Relaxed structures from a DFT study of interstitial H in PbS (Fm-3m)

They can include metastable forms and reference structures, such as a clean host or a free molecule. Learned potentials proposed many of the starting structures, and made any amorphous part.

A periodic cell (HPb27S27, charge +1), relaxed in r2SCAN+rVV10 with forces of up to 0.24 eV/Å left:
55
Lattice="8.9129 0 -8.9129 0 8.9129 -8.9129 8.9129 8.9129 0" pbc="T T T"
H 12.74 11.185 -15.734
Pb 8.909 5.957 -14.86
S 8.906 8.911 -14.86
S 11.891 11.796 -14.857
Pb 14.855 17.812 -14.85
S 14.865 14.869 -14.839
S 8.92 5.931 -11.891
Pb 5.945 5.968 -11.856
Pb 11.888 5.961 -11.883
S 5.942 8.925 -11.874
Pb 8.891 8.901 -11.865
S 11.887 8.914 -11.877
S 8.929 11.877 -11.902
S 14.856 11.889 -11.865
Pb 17.808 11.878 -11.874
S 11.892 14.84 -11.893
Pb 11.885 17.787 -11.868
Pb 5.978 11.886 -11.84
Pb 11.91 11.861 -11.744
Pb 8.859 11.884 -8.952
Pb 5.944 2.975 -8.916
S 8.894 2.974 -8.918
S 5.926 5.94 -8.898
Pb 2.962 5.978 -8.936
Pb 8.882 5.966 -8.92
S 11.867 5.955 -8.924
Pb 5.912 8.939 -8.884
S 8.903 8.922 -8.916
Pb 11.875 8.898 -8.915
S 14.842 8.913 -8.903
S 2.955 8.952 -8.903
S 5.895 11.884 -8.87
S 11.863 11.896 -8.925
S 8.904 14.852 -8.919
Pb 8.775 2.946 -5.973
S 8.924 5.922 -5.951
Pb 11.912 6.035 -5.972
Pb 11.893 11.863 -5.955
S 5.952 2.984 -5.922
S 2.976 5.88 -5.947
Pb 5.966 5.977 -5.934
Pb 2.914 8.725 -5.886
S 5.929 8.95 -5.926
Pb 8.891 8.873 -5.947
S 11.881 8.878 -5.943
Pb 6.162 11.942 -5.865
S 8.953 11.877 -5.949
S 2.976 2.968 -3.014
S 5.948 5.94 -2.962
Pb 8.92 5.941 -2.98
Pb 5.955 8.901 -2.96
S 8.918 8.914 -2.978
Pb 2.886 3.032 -0.233
Pb 5.945 5.951 -0.004
Pb 8.898 8.902 -0.016

A periodic cell (HPb27S27, charge -1), relaxed in r2SCAN+rVV10 with forces of up to 0.20 eV/Å left:
55
Lattice="8.9129 0 -8.9129 0 8.9129 -8.9129 8.9129 8.9129 0" pbc="T T T"
Pb 11.885 8.918 -14.854
S 11.874 11.883 -14.901
Pb 5.954 8.92 -14.842
S 8.918 8.896 -14.831
Pb 8.922 11.871 -14.802
Pb 11.892 14.85 -14.828
S 14.863 14.842 -14.845
S 8.794 6.099 -11.998
S 11.896 8.821 -11.885
S 5.963 8.899 -11.876
Pb 14.873 8.918 -11.868
Pb 8.934 8.952 -11.861
Pb 5.992 11.874 -11.872
Pb 11.912 11.872 -11.89
S 14.911 11.887 -11.869
Pb 14.838 14.852 -11.879
Pb 11.897 17.786 -11.877
Pb 11.806 5.821 -11.79
S 8.964 11.924 -11.831
S 11.847 14.791 -11.833
Pb 9.083 3.133 -11.713
H 10.396 4.323 -10.397
Pb 11.75 3.131 -9.043
Pb 9.01 5.818 -8.991
S 11.835 11.926 -8.958
S 5.994 5.936 -8.909
Pb 2.981 5.962 -8.9
S 8.91 8.822 -8.899
Pb 5.944 8.917 -8.91
Pb 11.881 8.948 -8.914
S 14.842 8.899 -8.907
S 2.951 8.96 -8.93
S 5.89 11.883 -8.921
Pb 8.906 11.872 -8.881
Pb 14.825 11.876 -8.893
Pb 5.969 14.85 -8.903
S 8.962 14.789 -8.944
Pb 8.917 17.784 -8.896
S 12.02 6.104 -8.778
S 8.735 2.79 -8.733
S 8.92 5.937 -5.973
S 11.887 8.899 -5.952
Pb 11.901 11.875 -5.967
Pb 8.915 14.851 -5.957
S 5.942 2.949 -5.938
S 2.973 5.938 -5.888
Pb 5.945 5.925 -5.937
S 5.944 8.891 -5.937
Pb 8.927 8.918 -5.923
Pb 5.956 11.881 -5.926
S 8.925 11.885 -5.887
S 3.15 2.793 -3.139
S 5.905 5.939 -2.961
Pb 8.911 5.958 -2.97
S 8.943 8.958 -2.941

A periodic cell (HPb27S27, charge +1), relaxed in r2SCAN+rVV10 with forces of up to 0.26 eV/Å left:
55
Lattice="8.9129 0 -8.9129 0 8.9129 -8.9129 8.9129 8.9129 0" pbc="T T T"
Pb 17.74 14.826 -14.881
S 8.929 8.929 -14.79
S 11.866 11.889 -14.836
S 14.867 14.823 -14.831
H 15.739 12.188 -12.905
Pb 11.832 5.972 -11.939
Pb 8.874 8.881 -11.923
S 11.937 8.937 -11.857
S 5.997 8.965 -11.866
Pb 11.744 11.875 -11.946
S 11.934 14.859 -11.853
Pb 14.794 14.956 -11.935
S 8.969 5.939 -11.822
S 8.952 11.889 -11.814
S 14.9 11.951 -11.85
Pb 14.8 5.979 -8.975
Pb 5.894 8.868 -8.986
Pb 11.826 8.895 -8.964
S 5.972 11.895 -8.993
Pb 11.814 2.967 -8.943
S 5.979 5.935 -8.888
S 11.934 5.943 -8.887
Pb 8.869 5.954 -8.942
S 3.022 8.938 -8.886
S 8.949 8.933 -8.861
S 14.889 8.934 -8.89
Pb 8.903 11.871 -8.925
S 11.928 11.894 -8.89
S 8.944 14.849 -8.86
Pb 11.814 14.854 -8.95
Pb 5.912 2.964 -8.752
S 8.938 2.984 -8.842
Pb 5.786 11.837 -6.263
S 5.932 2.973 -5.97
Pb 8.86 2.956 -5.964
Pb 5.869 5.953 -5.999
Pb 11.803 5.953 -6.01
Pb 2.878 8.873 -5.999
Pb 8.843 8.907 -5.984
Pb 14.784 8.864 -6.007
Pb 11.771 11.874 -6.006
S 2.994 5.936 -5.906
S 8.93 5.95 -5.88
S 5.949 8.92 -5.935
S 11.904 8.928 -5.913
S 8.882 11.895 -5.833
Pb 5.923 2.966 -3.04
Pb 8.865 5.944 -3.014
S 5.99 5.973 -2.95
Pb 5.901 8.843 -3.047
Pb 11.844 8.873 -3.029
Pb 0.231 2.932 -2.885
S 3.051 2.989 -2.948
S 8.977 8.917 -2.91
Pb 8.862 8.876 -0.015

A periodic cell (HPb27S27, charge +1), relaxed in r2SCAN+rVV10 with forces of up to 0.19 eV/Å left:
55
Lattice="8.9129 0 -8.9129 0 8.9129 -8.9129 8.9129 8.9129 0" pbc="T T T"
H 8.516 9.836 -15.82
S 8.911 8.962 -14.852
S 14.904 14.866 -14.853
S 11.911 11.906 -14.846
Pb 8.93 3.005 -11.887
S 8.964 5.954 -11.878
Pb 3.033 8.914 -11.911
S 5.994 8.921 -11.897
S 11.917 8.927 -11.886
Pb 14.829 8.911 -11.905
S 8.958 11.887 -11.869
Pb 11.928 11.891 -11.88
S 14.903 11.887 -11.892
Pb 14.851 14.841 -11.922
S 11.94 14.867 -11.864
Pb 8.915 8.939 -11.753
Pb 8.906 5.888 -8.983
Pb 11.941 8.907 -8.95
Pb 11.907 14.82 -8.961
S 8.942 2.894 -8.888
S 5.991 5.943 -8.91
S 11.925 5.945 -8.893
S 2.994 8.908 -8.912
Pb 5.924 8.902 -8.947
S 8.939 8.88 -8.944
S 14.907 8.905 -8.92
S 5.972 11.875 -8.918
Pb 8.924 11.879 -8.936
S 11.911 11.876 -8.901
Pb 14.888 11.856 -8.921
S 8.962 14.807 -8.914
Pb 3.017 2.995 -5.963
Pb 5.9 5.935 -5.986
Pb 11.918 5.956 -5.982
Pb 3.068 8.934 -5.982
S 5.966 8.931 -5.962
Pb 8.923 8.949 -5.994
Pb 5.938 11.897 -5.971
Pb 8.889 14.744 -6.025
S 5.989 2.978 -5.941
Pb 8.963 3.236 -5.864
S 3.006 5.967 -5.928
S 8.966 6.03 -5.931
S 11.894 8.938 -5.932
Pb 14.766 8.894 -5.944
S 8.944 11.928 -5.937
S 3.01 2.976 -2.968
Pb 5.936 2.98 -2.989
Pb 2.966 5.944 -3.014
S 6.003 5.949 -2.969
Pb 8.91 5.929 -3.006
S 8.962 8.919 -3.047
Pb 8.968 8.805 -0.289
Pb 5.915 5.92 -0.057
Pb 2.972 2.962 -0.022

A periodic cell (HPb27S27, charge +1), relaxed in r2SCAN+rVV10 with forces of up to 0.24 eV/Å left:
55
Lattice="8.9129 0 -8.9129 0 8.9129 -8.9129 8.9129 8.9129 0" pbc="T T T"
Pb 14.762 12.113 -14.957
Pb 11.786 8.929 -14.853
S 8.975 8.917 -14.812
S 11.923 11.901 -14.828
S 14.898 14.944 -14.828
S 8.95 5.948 -11.855
Pb 8.918 8.892 -11.877
S 11.92 8.91 -11.853
Pb 11.868 11.886 -11.897
S 14.913 11.855 -11.853
Pb 8.922 14.845 -11.877
Pb 14.852 14.815 -11.869
S 11.932 14.861 -11.858
S 5.988 8.914 -11.83
S 8.964 11.889 -11.837
Pb 14.774 8.823 -11.669
Pb 5.949 8.925 -9.034
Pb 14.835 11.91 -8.96
S 8.953 2.973 -8.868
Pb 8.91 5.916 -8.948
S 5.979 5.958 -8.873
S 11.922 5.954 -8.882
S 3.008 8.928 -8.882
S 8.944 8.912 -8.876
Pb 11.846 8.907 -8.937
S 5.98 11.902 -8.886
Pb 8.91 11.886 -8.935
S 11.931 11.894 -8.876
S 8.945 14.862 -8.867
Pb 11.883 14.855 -8.92
S 14.886 8.927 -8.831
Pb 8.908 2.977 -5.97
Pb 11.867 5.933 -5.954
Pb 9.109 8.843 -6.02
Pb 11.841 11.906 -5.965
Pb 5.929 0.017 -5.94
S 5.996 3.039 -5.896
Pb 5.958 5.838 -5.92
S 8.957 5.944 -5.91
S 3.015 5.959 -5.911
S 11.961 8.925 -5.914
S 6.061 9.044 -5.857
S 8.945 11.869 -5.892
Pb 8.936 14.821 -5.947
H 6.784 9.836 -5.016
Pb 5.916 2.975 -2.987
Pb 2.94 5.91 -2.975
S 8.941 8.928 -2.95
Pb 11.839 8.903 -2.959
Pb 8.884 11.862 -3.005
S 3.023 2.97 -2.938
S 5.98 5.927 -2.929
Pb 2.925 2.969 -0.048
Pb 5.933 5.929 -0.02
Pb 8.935 8.904 -0.043

A periodic cell (HPb27S27, charge +1), relaxed in r2SCAN+rVV10 with forces of up to 0.20 eV/Å left:
55
Lattice="8.9129 0 -8.9129 0 8.9129 -8.9129 8.9129 8.9129 0" pbc="T T T"
S 8.969 8.884 -14.867
S 11.931 11.852 -14.873
Pb 17.688 14.831 -14.926
S 14.883 14.841 -14.832
S 11.919 14.842 -11.96
Pb 5.983 5.929 -11.873
S 8.957 5.929 -11.915
S 5.984 8.896 -11.872
Pb 8.907 8.901 -11.932
S 11.928 8.889 -11.904
Pb 11.879 11.829 -11.933
Pb 5.945 11.852 -11.911
S 8.958 11.879 -11.898
S 14.891 11.885 -11.872
Pb 11.919 5.922 -11.755
Pb 11.775 14.861 -9.212
Pb 8.858 5.926 -8.99
Pb 11.858 8.929 -8.973
Pb 8.879 11.844 -8.978
S 8.934 2.971 -8.921
S 5.906 5.92 -8.854
S 11.883 5.929 -8.943
S 2.985 8.892 -8.94
Pb 5.92 8.889 -8.947
S 8.934 8.894 -8.922
S 14.869 8.89 -8.898
S 5.958 11.863 -8.9
S 11.899 11.891 -8.931
Pb 14.819 11.892 -8.934
S 8.902 14.845 -8.936
H 3.913 5.69 -6.905
Pb 8.908 2.916 -5.997
S 8.978 5.929 -5.963
Pb 11.902 5.919 -5.998
Pb 8.915 8.934 -5.999
S 11.934 8.873 -5.962
Pb 14.856 8.931 -5.977
Pb 2.978 8.96 -6.006
Pb 5.935 11.845 -5.979
Pb 11.861 11.776 -5.979
S 8.955 11.877 -5.955
S 5.991 2.978 -5.925
S 2.974 5.879 -5.934
Pb 6.22 5.954 -5.87
S 6.004 8.89 -5.92
S 3.013 2.966 -2.99
Pb 8.903 5.925 -2.997
Pb 5.94 8.925 -2.99
S 8.959 8.892 -2.984
Pb 11.88 8.932 -3.027
Pb 8.895 11.865 -3.01
S 5.975 5.935 -2.949
Pb 8.873 8.928 -0.06
Pb 2.945 2.932 -0.05
Pb 5.932 5.927 -0.031

A periodic cell (HPb64S64, charge +1), relaxed in r2SCAN+rVV10:
129
Lattice="-11.8838 0 11.8838 0 11.8838 11.8838 -11.8838 11.8838 0" pbc="T T T"
Pb -5.951 5.956 0.008
Pb -0.131 2.941 2.93
Pb -5.946 2.973 2.981
S -2.962 2.97 2.97
S -5.942 5.942 2.977
S -8.918 8.888 2.976
Pb -8.971 11.715 3.032
S -11.903 11.872 2.976
Pb -11.887 5.949 5.944
S -8.91 5.935 5.937
Pb -5.932 5.943 5.947
S -2.969 5.941 5.944
S -11.885 8.91 5.942
S -5.943 8.914 5.949
S -14.861 11.887 5.949
Pb -5.938 11.875 5.946
S -11.871 14.85 5.929
S -5.941 2.973 5.953
Pb -14.857 8.916 5.957
Pb -8.913 8.892 5.967
Pb -2.969 8.911 5.952
Pb -17.83 11.887 5.957
Pb -11.899 11.887 5.956
S -8.918 11.872 5.962
Pb -14.85 14.855 5.96
Pb -8.873 14.824 6.079
S -8.925 2.979 8.87
S -11.889 5.944 8.907
S -5.947 5.944 8.918
Pb -14.86 5.958 8.917
Pb -8.916 5.979 8.884
Pb -2.973 5.952 8.914
Pb -17.825 8.921 8.926
S -14.861 8.917 8.918
Pb -11.9 8.916 8.913
S -8.919 8.916 8.914
Pb -5.936 8.916 8.921
S -2.976 8.915 8.917
Pb -0.011 8.911 8.91
S -17.834 11.89 8.921
Pb -14.866 11.88 8.923
S -11.891 11.887 8.919
Pb -8.919 11.864 8.935
S -5.948 11.887 8.924
Pb -2.977 11.873 8.919
Pb -17.81 14.858 8.926
S -14.862 14.858 8.919
Pb -11.904 14.856 8.908
S -8.913 14.854 8.904
Pb -5.926 14.858 8.943
S -11.887 17.825 8.909
Pb -9.002 3.034 11.65
S -11.913 2.975 11.866
S -14.864 5.946 11.889
Pb -11.905 5.962 11.883
S -8.922 5.955 11.871
S -17.836 8.916 11.894
Pb -14.869 8.922 11.883
S -11.893 8.918 11.886
Pb -8.92 8.928 11.87
S -5.951 8.917 11.892
Pb -2.98 8.916 11.878
S -20.808 11.902 11.903
Pb -17.853 11.911 11.91
S -14.863 11.89 11.892
Pb -11.9 11.887 11.888
S -8.922 11.888 11.893
Pb -5.946 11.881 11.888
S -2.982 11.887 11.89
Pb -0.003 11.876 11.88
S -17.86 14.858 11.917
Pb -14.87 14.858 11.868
S -11.895 14.857 11.882
Pb -8.924 14.858 11.888
S -5.958 14.857 11.9
Pb -3.001 14.858 11.868
Pb -17.828 17.817 11.886
S -14.86 17.828 11.888
Pb -11.89 17.828 11.873
S -8.919 17.827 11.883
S -11.891 20.798 11.884
H -19.969 14.199 13.997
S -11.877 5.931 14.848
Pb -8.887 6.042 14.827
Pb -11.859 14.848 14.846
S -8.899 14.845 14.839
Pb -8.908 17.817 14.849
Pb -14.857 5.96 14.858
Pb -17.812 8.921 14.862
S -14.858 8.915 14.86
Pb -11.899 8.908 14.855
S -8.912 8.899 14.853
S -17.844 11.9 14.867
Pb -14.859 11.861 14.859
S -11.887 11.881 14.858
Pb -8.915 11.88 14.857
S -5.95 11.888 14.864
S -20.797 14.828 14.863
Pb -17.604 14.913 14.943
S -14.816 14.862 14.865
S -17.814 17.837 14.863
S -11.879 17.819 14.85
Pb -14.829 17.861 14.857
Pb -17.812 20.81 14.862
S -14.857 20.799 14.86
Pb -11.91 20.776 14.854
Pb -14.876 23.749 14.86
S -11.883 8.91 17.824
S -14.857 11.885 17.831
Pb -11.885 11.87 17.826
S -8.917 11.881 17.829
Pb -8.905 14.847 17.797
S -11.876 14.853 17.817
Pb -23.756 17.811 17.813
S -20.792 17.814 17.818
Pb -17.826 17.845 17.846
S -14.85 17.827 17.829
Pb -20.797 20.791 17.84
S -17.829 20.802 17.834
S -17.809 14.858 17.856
Pb -14.824 14.855 17.862
S -11.889 11.885 20.798
S -14.861 14.858 20.801
Pb -11.923 14.855 20.763
Pb -20.801 17.845 20.798
S -17.832 17.83 20.805
S -20.802 20.8 20.799
Pb -20.802 23.744 20.8
Pb -20.804 20.806 23.754

A periodic cell (HPb64S64, charge -1), relaxed in r2SCAN+rVV10:
129
Lattice="-11.8838 0 11.8838 0 11.8838 11.8838 -11.8838 11.8838 0" pbc="T T T"
Pb -5.946 2.978 2.966
S -2.993 2.97 2.988
Pb -8.91 5.948 2.973
S -5.935 5.944 2.977
Pb -11.878 8.909 2.967
S -8.912 8.92 2.974
Pb -5.944 8.911 2.968
S -11.885 11.861 2.988
Pb -11.893 14.846 3.006
S -5.925 2.97 5.92
Pb -2.968 2.978 5.944
S -2.98 5.944 5.932
S -11.884 8.93 5.924
S -5.947 8.907 5.943
Pb -2.97 8.912 5.942
S -14.858 11.88 5.938
Pb -11.877 11.885 5.946
S -8.91 11.873 5.933
Pb -5.943 11.884 5.941
S -8.932 5.921 5.993
Pb -5.964 5.936 5.962
Pb -8.919 8.889 5.964
S -11.879 14.859 5.991
S -8.766 2.821 8.762
S -12.03 6.083 8.767
S -5.995 5.921 8.929
Pb -2.975 5.947 8.908
S -14.872 8.93 8.912
S -8.93 8.853 8.926
Pb -5.966 8.89 8.916
S -2.977 8.92 8.908
Pb -11.893 8.95 8.904
S -17.808 11.861 8.911
Pb -14.85 11.885 8.92
S -11.88 11.927 8.917
Pb -8.906 11.877 8.903
S -5.936 11.873 8.907
Pb -17.791 14.846 8.903
S -8.881 14.815 8.877
S -14.806 14.859 8.918
Pb -11.879 14.863 8.918
Pb -8.921 17.817 8.919
S -11.92 17.853 8.876
Pb -11.75 3.111 9.047
Pb -9.027 5.823 9.026
H -10.401 4.437 10.395
Pb -9.04 3.103 11.756
Pb -11.769 5.822 11.768
Pb -17.823 5.947 11.886
S -14.804 5.921 11.865
Pb -20.791 8.921 11.888
S -17.823 8.919 11.884
Pb -14.831 8.889 11.877
S -11.87 8.853 11.866
Pb -8.906 8.949 11.89
S -5.928 8.93 11.88
Pb -2.97 8.909 11.875
S -20.817 11.927 11.863
Pb -17.856 11.909 11.876
S -14.864 11.873 11.886
Pb -11.893 11.876 11.89
S -8.92 11.928 11.877
Pb -5.949 11.886 11.874
S -2.991 11.861 11.882
Pb -14.861 14.848 11.89
S -11.92 14.815 11.915
Pb -3.008 14.846 11.891
S -17.88 14.872 11.861
Pb -8.92 14.862 11.877
S -5.996 14.859 11.875
Pb -17.792 17.832 11.889
S -14.806 17.817 11.877
Pb -11.878 17.817 11.875
S -8.879 17.853 11.918
S -11.883 20.742 11.879
Pb -11.896 23.731 11.893
S -12.036 2.82 12.031
S -8.771 6.082 12.025
Pb -14.834 5.936 14.831
S -11.867 5.921 14.802
S -14.854 8.907 14.85
Pb -11.88 8.889 14.83
Pb -20.804 11.909 14.824
S -17.831 11.886 14.848
Pb -8.922 11.886 14.847
S -20.819 14.872 14.801
Pb -17.852 14.859 14.828
S -8.922 14.859 14.801
S -11.879 17.817 14.803
S -8.916 8.93 14.868
Pb -5.942 8.914 14.854
Pb -14.855 11.884 14.853
S -11.889 11.873 14.861
S -5.942 11.88 14.854
Pb -2.974 11.882 14.855
S -14.867 14.85 14.862
Pb -11.892 14.848 14.862
Pb -20.791 17.832 14.888
S -17.807 17.823 14.873
Pb -14.855 17.817 14.853
S -14.859 20.797 14.855
Pb -11.888 5.947 17.82
S -11.888 8.92 17.819
Pb -8.921 8.909 17.827
S -14.852 11.887 17.828
S -8.914 11.862 17.805
Pb -5.941 11.882 17.822
Pb -20.79 14.848 17.819
S -17.819 14.85 17.814
Pb -8.905 14.846 17.789
Pb -17.827 17.817 17.825
S -14.875 17.823 17.805
Pb -11.891 17.831 17.789
S -17.825 20.797 17.821
Pb -14.857 20.798 17.823
Pb -11.879 11.909 17.854
Pb -14.828 14.859 17.852
S -11.865 14.872 17.872
S -20.803 17.817 17.874
Pb -11.891 8.922 20.79
Pb -14.826 11.91 20.801
S -11.866 11.925 20.814
Pb -17.819 14.848 20.788
S -14.808 14.872 20.815
S -17.877 17.818 20.801
Pb -14.891 17.832 20.789
S -20.801 20.742 20.798
Pb -17.829 20.793 20.802
Pb -20.787 23.732 20.784

A periodic cell (HPb64S64, charge +1), relaxed in r2SCAN+rVV10:
129
Lattice="-11.8838 0 11.8838 0 11.8838 11.8838 -11.8838 11.8838 0" pbc="T T T"
Pb -2.983 5.926 2.945
Pb -8.946 11.886 2.938
S -2.982 2.969 2.961
Pb -8.91 5.956 2.974
S -5.946 5.959 2.976
S -8.903 8.921 2.981
S -11.895 11.884 2.96
S -5.947 2.99 5.937
S -2.968 5.926 5.932
S -8.91 5.958 5.939
S -11.866 8.917 5.936
S -14.866 11.881 5.936
Pb -11.915 11.9 5.927
S -8.939 11.901 5.927
Pb -14.846 14.835 5.931
S -11.893 14.855 5.932
Pb -8.957 14.887 5.933
Pb -11.87 17.8 5.935
Pb -5.921 5.815 5.967
Pb -9.025 8.945 5.961
S -5.899 8.927 5.975
H -5.2 9.786 6.747
S -8.923 2.968 8.902
S -11.894 5.939 8.903
Pb -8.942 5.925 8.903
S -5.953 5.923 8.918
Pb -2.973 5.942 8.912
S -14.861 8.91 8.907
Pb -11.909 8.91 8.918
S -8.932 8.909 8.926
S -2.99 8.903 8.896
Pb -0.017 8.909 8.918
S -17.831 11.879 8.9
Pb -14.862 11.884 8.904
S -11.892 11.881 8.902
Pb -8.921 11.888 8.906
S -5.954 11.861 8.879
Pb -3.008 11.86 8.877
Pb -17.837 14.833 8.922
S -14.864 14.847 8.903
Pb -5.953 14.845 8.921
Pb -11.894 14.852 8.913
S -8.921 14.854 8.904
S -11.89 17.824 8.904
Pb -8.922 17.826 8.912
Pb -6.017 8.834 9.114
Pb -17.841 11.9 11.85
S -11.895 2.968 11.873
Pb -8.938 2.969 11.871
S -14.866 5.939 11.875
Pb -11.897 5.928 11.873
S -8.922 5.941 11.88
S -17.833 8.916 11.901
Pb -14.849 8.91 11.858
S -11.896 8.911 11.874
Pb -8.956 8.914 11.902
S -5.958 8.906 11.923
Pb -2.964 8.909 11.871
S -20.808 11.883 11.872
S -14.865 11.882 11.874
Pb -11.896 11.892 11.871
S -8.921 11.884 11.874
Pb -5.956 11.9 11.86
S -2.985 11.879 11.879
Pb -2.976 14.845 11.866
S -17.836 14.853 11.874
Pb -14.854 14.853 11.873
S -11.894 14.853 11.873
Pb -8.931 14.855 11.874
S -5.953 14.853 11.874
Pb -17.834 17.795 11.903
S -14.864 17.824 11.879
Pb -11.894 17.819 11.875
S -8.921 17.827 11.88
Pb -5.952 17.811 11.88
S -11.894 20.795 11.875
Pb -8.939 20.797 11.875
Pb -17.808 8.947 14.731
Pb -11.897 2.971 14.831
S -11.889 5.943 14.846
Pb -8.926 5.943 14.844
S -14.844 8.91 14.835
Pb -11.87 8.915 14.817
S -17.84 11.902 14.825
Pb -14.859 11.89 14.844
S -11.893 11.885 14.846
Pb -8.925 11.894 14.843
S -5.952 11.891 14.845
Pb -2.987 11.881 14.835
S -20.805 14.862 14.846
Pb -17.835 14.888 14.811
S -14.864 14.855 14.846
Pb -11.894 14.856 14.838
S -8.92 14.86 14.848
Pb -5.953 14.861 14.828
Pb -14.855 17.828 14.847
S -11.889 17.829 14.848
Pb -11.891 20.798 14.832
S -8.909 8.919 14.86
S -17.832 17.836 14.853
Pb -17.829 20.806 14.87
S -14.856 20.797 14.857
Pb -17.914 12.11 17.729
Pb -14.676 8.845 17.754
S -11.851 8.909 17.811
Pb -8.904 8.922 17.824
S -14.884 11.868 17.812
Pb -11.907 11.9 17.811
S -8.921 11.892 17.816
Pb -5.958 11.88 17.809
Pb -14.845 14.849 17.815
S -17.84 14.902 17.811
S -11.893 14.855 17.815
Pb -8.941 14.859 17.815
S -20.8 17.836 17.821
S -14.86 17.829 17.819
Pb -11.888 17.814 17.817
Pb -17.829 17.856 17.824
S -17.811 20.818 17.841
Pb -14.864 20.795 17.816
S -11.889 11.879 20.783
Pb -8.934 11.879 20.781
Pb -11.903 14.844 20.791
S -14.868 14.853 20.784
S -17.834 17.826 20.793
Pb -14.866 17.812 20.786
S -20.796 20.796 20.797
Pb -17.836 20.794 20.785
Pb -11.906 11.886 23.745

A periodic cell (HPb27S27, charge +1), relaxed in r2SCAN+rVV10 with forces of up to 0.21 eV/Å left:
55
Lattice="8.9129 0 -8.9129 0 8.9129 -8.9129 8.9129 8.9129 0" pbc="T T T"
Pb 17.548 14.86 -14.961
S 8.879 8.894 -14.873
Pb 11.836 8.95 -14.834
S 11.847 11.832 -14.846
Pb 11.84 14.817 -14.828
S 14.773 14.83 -14.84
Pb 5.977 5.923 -11.851
S 8.95 5.915 -11.943
S 5.941 8.884 -11.87
Pb 8.904 8.882 -11.897
S 11.89 8.891 -11.853
Pb 14.853 8.919 -11.886
Pb 5.936 11.842 -11.874
Pb 11.876 11.836 -11.882
S 8.909 11.857 -11.909
S 14.853 11.878 -11.883
S 11.899 14.837 -11.874
Pb 11.978 5.952 -11.604
Pb 11.836 14.822 -9.07
Pb 8.851 5.918 -8.955
S 8.883 14.837 -8.96
S 8.891 2.967 -8.933
S 5.915 5.922 -8.909
S 2.949 8.881 -8.889
Pb 5.914 8.894 -8.908
S 8.895 8.88 -8.927
Pb 11.849 8.928 -8.908
S 14.827 8.882 -8.901
Pb 17.789 8.922 -8.946
Pb 2.94 11.816 -8.909
Pb 8.876 11.836 -8.935
S 5.907 11.872 -8.903
S 11.856 11.868 -8.905
Pb 14.841 11.856 -8.919
Pb 5.936 14.831 -8.916
S 11.852 5.918 -8.845
Pb 8.881 2.93 -5.956
S 2.947 5.873 -5.969
S 8.876 5.924 -5.985
Pb 8.861 8.92 -5.961
Pb 11.872 11.774 -5.952
S 8.873 11.883 -5.966
S 5.911 2.96 -5.934
Pb 6.058 5.921 -5.912
S 5.913 8.883 -5.929
S 11.854 8.857 -5.926
Pb 14.818 8.924 -5.941
Pb 5.912 11.82 -5.939
H 2.043 5.643 -4.971
Pb 2.958 0.015 -2.959
S 5.963 5.924 -2.956
Pb 8.904 5.921 -2.988
S 8.912 8.887 -2.991
Pb 8.924 11.886 -2.998
S 2.968 2.975 -2.949
